Calculated properties

PBEsol gives HfNbO₄ (P4̄m2, #115) (+1.2% uniaxial strain along [001]) a volume of 10.6 Å³/atom.

PBEsol predicts that Zn3GeO4 (Cm) (at 8 GPa) (remark: doubtful) has a lattice constant a of 5.462 Å, a lattice constant c of 6.589 Å, a mean distance to the nearest neighbour of 1.922 Å, a shortest distance from O to its first shell of neighbours of 1.890 Å and a longest distance from O to its first shell of neighbours of 2.125 Å.

PBEsol gives AgCuIn (Cm, #8) (+1% biaxial strain in the (001) plane) a density of states within about 0.4 eV of the Fermi level of 0.235 states/eV per atom, an energy relative to the unstrained cell of 0.783 meV/atom and a mean in-plane stress, positive in tension of 0.677 GPa.

PBE predicts that TlInP₂ (R3m, #160) (-1% biaxial strain in the (11-20) plane) has a lowest optical phonon at the zone centre (negative if imaginary) of 41.85 cm⁻¹.

PBEsol gives a sheet of MoSSe (+0.75% uniaxial strain in its plane, at right angles to a shortest lattice vector) a mean distance to the nearest neighbour of 2.435 Å, a height between the outermost atoms of 3.218 Å, a shortest distance from Mo to its first shell of neighbours of 2.397 Å, a longest distance from Mo to its first shell of neighbours of 2.516 Å and a transverse strain in the plane of -0.161 %.

PBE gives hafnium(IV) silicate (R3̄m, #166) a density of 3.211 g/cm³, a mean distance to the nearest neighbour of 1.706 Å, a lattice constant a of 5.844 Å, a lattice constant c of 28.39 Å and a mean distance from the Hf site to its 4 nearest neighbours of 1.939 Å. In the lab, HfSiO4 (phase not stated) shows a density of 6.97 g/cm³.

GW (G₀W₀@PBEsol) predicts that ordered In₀.₅Ga₀.₅Se (R3m, #160) has a calculated band gap of 1.05 eV.

LDA gives SnSi₂C₃ (I4̄m2, #119) (-2.4% biaxial strain in the (001) plane) an energy relative to the unstrained cell of 16.64 meV/atom and a mean in-plane stress, positive in tension of -9.843 GPa.

HSE06 gives CsKMnF₄ (I4mm, #107) a magnetic moment of 0.71 μB/atom.

LDA gives Zn2Ge (Fm-3m) a density of states within about 0.2 eV of the Fermi level of 0.203 states/eV per atom, a mean Fermi velocity of 10.69 10⁵ m/s, a shear modulus (Hill average) of 13.25 GPa, a Young's modulus (Hill average) of 37.63 GPa, an elastic constant C11 of 89.10 GPa and an elastic constant C12 of 72.55 GPa.

optB86b-vdW predicts that MoSi2-type Hf2Cu (I4/mmm) has a formation energy of -0.17 eV/atom.

r2SCAN gives Hf₃Si₃N₈ (C2, #5) (at 20 GPa) a lattice constant a of 8.940 Å, a lattice constant b of 7.155 Å, a lattice constant c of 6.499 Å, a density of 8.233 g/cm³, a mean distance to the nearest neighbour of 1.768 Å and a shortest distance from N to its first shell of neighbours of 1.684 Å.

HSE06@PBE gives 6H-carborundum (+2.4% biaxial strain in the (11-20) plane, other dimensions held) a calculated band gap of 2.77 eV. As measured, unstrained SiC (6H, P63mc) has a band gap of 3.03 eV (300 K).

GW (G₀W₀@PBE) gives InGaAlN₃ (P3m1, #156) a calculated smallest direct gap of 1.464 eV.

PBEsol gives Pb2ZrTiO6 (P4mm) a static dielectric constant of 128.5. In experiments on PbZr0.5Ti0.5O3 (tetragonal perovskite, mainly c-axis oriented, slight rhombohedral content, P4mm), the static permittivity is 250 (film, along c, 300 K, LCR meter).

MS2 gives cubic perovskite SrCoO3 (Pm-3m) (no spin) a volume of 10.8 Å³/atom. Measurements on SrCoO3 (Pm-3m) find a volume of 11.23 Å³/atom (diffraction).

SevenNet-l3i5 (machine-learned potential) predicts that Cs₃AgS (P6₃/mmc, #194) (remark: doubtful: it relaxed to a cell whose proportions differ from the given one's by over 8%) has a volume of 58.7 Å³/atom.

PBE gives LiCd (P4/mmm, #123) (on the lattice of LiZn) a calculated band gap of 0.00 eV.

PBEsol predicts that PtCuSn₂ (P3̄m1, #164) has a formation energy of -0.35 eV/atom.

LDA gives L10 MnGa (P4/mmm) a density of states within about 0.2 eV of the Fermi level of 0.468 states/eV per atom, a mean Fermi velocity of 5.158 10⁵ m/s, a spin polarisation near the Fermi level of -29.23 % and a largest spin moment on one atom of 2.661 μB.

GW (G₀W₀@PBE) predicts that ordered In₀.₅Al₀.₅P (P4̄m2, #115) (+1% uniaxial strain along [001], other dimensions held) has a calculated band gap of 2.23 eV. Experimentally, In0.5Al0.5P (zincblende random alloy, F-43m) has a smallest direct gap of 2.6 eV (film, low-temperature optical absorption).

MACE-MPA-0 (machine-learned potential) gives a two-dimensional crystal of palladium disulfide a mean in-plane Young's modulus of the sheet of 67.54 N/m.

PBE predicts that Al3Sb2As (P3m1) has a shear modulus (Hill average) of 31.27 GPa, a Young's modulus (Hill average) of 78.53 GPa, an elastic constant C11 of 99.51 GPa, an elastic constant C12 of 32.10 GPa and an elastic constant C13 of 27.61 GPa.

MACE-MPA-0 (machine-learned potential) gives Ti₂NbN₃ (Cmmm, #65) a bulk modulus of 266 GPa.